Computed values

1. Ni1−xCux (x = 0.254) (space group #225), random alloy: r2SCAN mixing energy 38.9 meV/atom, interaction parameter Ω 0.205 eV per shared site, net spin magnetization 0.48 Bohr magnetons per atom, ρ 9.28 g/cm^3, excess volume over the linear Vegard interpolation between end members -0.2 %
2. Cd2SnGeP4 (space group I-4), Sb on Ge's site, in the growth that favours it most: r²SCAN with HSE06 band edges formation energy (charge +1, Fermi level at VBM) 0.22 eV, formation energy (charge 0, Fermi level at VBM) 1.59 eV, formation energy (charge -1, Fermi level at VBM) 3.24 eV
3. Sm2O2(CN2) (space group P-3m1), O vacancy: r²SCAN with HSE06 band edges (remark: further charges may be stable) zero-phonon line energy E_ZPL for capture of a hole by the defect with charge +1 2.63 eV, relaxation energy E_rel (hole capture, initial charge +1) 1.03 eV, average phonon energy ⟨ħω⟩ for hole trapping at a defect of charge +1 47 meV, Huang–Rhys factor S (lower bound, hole capture, q = +1) 21.8, classical NMP hole-capture barrier (initial charge state +1) 0.62 eV, PL band maximum ħω_max for radiative capture of a VBM hole in charge state +1 1.60 eV
4. ordered Mg0.25Cd0.5Zn0.25Te (space group #82), (102) slab, outermost layer MgCd2ZnTe3, subsurface Te, from the bulk band edges: r²SCAN+rVV10 conduction band minimum below the vacuum level 3.92 eV
5. bismuth tungstate (space group #41): r2SCAN volume 13.9 Å^3/atom [observed: Bi2WO6 (Pca21): volume 13.55 Å³/atom (diffraction)]
6. chalcopyrite AgGaSe2 (space group I-42d), Si on Ga's site: r²SCAN+rVV10 with HSE06 band edges (+/0) charge transition level above the VBM 1.42 eV, (+/0) charge transition level below the CBM 0.01 eV
7. AgCuZnSiTe4 (space group I-4), F on Te's site: DD-RSH-CAM (+/−) charge transition level above the VBM 0.92 eV, (+/−) charge transition level below the CBM 0.25 eV
8. wurtzite beryllium oxide (space group #186), B-B pair (B(Be)–B(Be)): HSE06 metastable (2+/+) charge transition level above the VBM 6.81 eV, metastable (2+/+) charge transition level below the CBM 2.76 eV, metastable (+/0) charge transition level above the VBM 5.32 eV, metastable (+/0) charge transition level below the CBM 4.26 eV, metastable (2−/3−) charge transition level above the VBM 8.05 eV, metastable (2−/3−) charge transition level below the CBM 1.53 eV
9. monoclinic gallium(III) oxide, Ga-site Cd, 4i position, fractional coordinates 0.34, 0, 0.19: DD-RSH-CAM (0/−) charge transition level above the VBM 2.17 eV, (0/−) charge transition level below the CBM 3.56 eV
10. Cu3Nb(PO4)4 (space group #6), (100) slab, outermost layer O, subsurface 2 O, O and P: r2SCAN vacuum work function 6.50 eV
11. Ca6Sb2AsP (space group P21/c), Sb vacancy: r²SCAN+rVV10 with HSE06 band edges zero-phonon line for electron capture in charge state +2 0.85 eV, relaxation energy for electron capture in charge state +2 0.31 eV, average vibrational quantum for electron capture by a centre of charge +2 20 meV, HR factor S, lower limit (e⁻ capture, charge state +2) 15.8, classical nonradiative multiphonon (NMP) barrier for electron capture in charge state +2 0.24 eV, PL peak position for radiative electron capture by the +2 charge state 0.54 eV
12. Pb2Ti4O9F2 (space group C2/m), (110) surface, ending in Pb over O, from the bulk band edges: HSE06 VBM depth below vacuum 7.11 eV